Comparing methods with experiment: Debye temperature

cubic perovskite BaSnO3
- calculated, DFT (PBE): 483.8 K
- calculated, PBE0: 517 K
- calculated, r2SCAN meta-GGA: 517 K
- measured: 522 K (cubic, ceramic, from elastic constants)
- measured: 497 K (single crystal, calorimetric, flux-grown, undoped)

cotunnite (PbCl2)
- calculated, DFT (PBEsol): 148 K
- calculated, PET-OMAD-S (machine-learned potential): 141.7 K
- calculated, r2SCAN meta-GGA: 154.8 K
- measured: 148.7 K (orthorhombic, 298 K, from elastic constants, from Hill average velocities, Brillouin scattering elastic constants)

ScN (Fm-3m)
- calculated, DFT (PBE): 877.4 K
- calculated, r2SCAN meta-GGA: 915.3 K
- calculated, DFT-LDA: 925.9 K
- measured: 721 K

V3Sn (Pm-3n)
- calculated, r2SCAN meta-GGA: 425 K
- measured: 347 K (A15)
- measured: 360 K (A15)

XeF4 (P21/c)
- calculated, r²SCAN+rVV10: 185 K
- measured: 122 K (solid, stated as somewhat uncertain)

CaCu5-type LaCu5
- calculated, PET-OMAD-S (machine-learned potential): 262.4 K
- calculated, r2SCAN meta-GGA: 262 K
- calculated, DFT (PBEsol): 278 K
- measured: 258.9 K (Haucke compound, polycrystal, calorimetric, low-temperature calorimetry)

rock-salt EuSe (Fm-3m)
- calculated, r²SCAN+rVV10: 247 K
- measured: 180 K (calorimetric, specific heat)
- measured: 153 K (NaCl type, 298 K, diffraction, X-ray Debye-Waller factors)
- measured: 176 K (cubic)
- measured: 232 K (NaCl type, from elastic constants)

Mn (P4132)
- calculated, r2SCAN meta-GGA: 447 K
- measured: 330 K (β, resistivity, from data between one third of the Debye temperature and the Debye temperature)

quartz (SiO2) (P3121)
- calculated, DFT (PBE): 562.4 K
- calculated, DFT (PBEsol): 507.6 K
- calculated, PET-OMAD-S (machine-learned potential): 545.1 K
- measured: 572 K (alpha-quartz, single crystal, 298 K, from elastic constants)

YbB6 (Pm-3m)
- calculated, PBE0: 631 K
- calculated, r2SCAN meta-GGA: 561 K
- calculated, DFT-LDA: 524 K
- measured: 265 K (298 K, from elastic constants, derived from measured elastic constants)
- measured: 763 K
- measured: 274 K
- measured: 450 K (diffraction, x-ray)

AuCu3-type LuGa3
- calculated, r2SCAN meta-GGA: 283.1 K
- calculated, DFT (PBE): 261.6 K
- calculated, DFT (PBEsol): 284.8 K
- measured: 187 K (single crystal, Grüneisen-Bloch fit to resistivity)
- measured: 232 K (cubic AuCu3-type, single crystal, calorimetric, specific heat)

BaZnAsF (P4/nmm)
- calculated, PET-MAD-S 1.6+D3(BJ) (machine-learned potential): 277 K
- calculated, DFT-LDA: 298.2 K
- calculated, DFT (PBE): 243.6 K
- measured: 292 K (polycrystal, calorimetric, T^3 term of the low-temperature specific heat)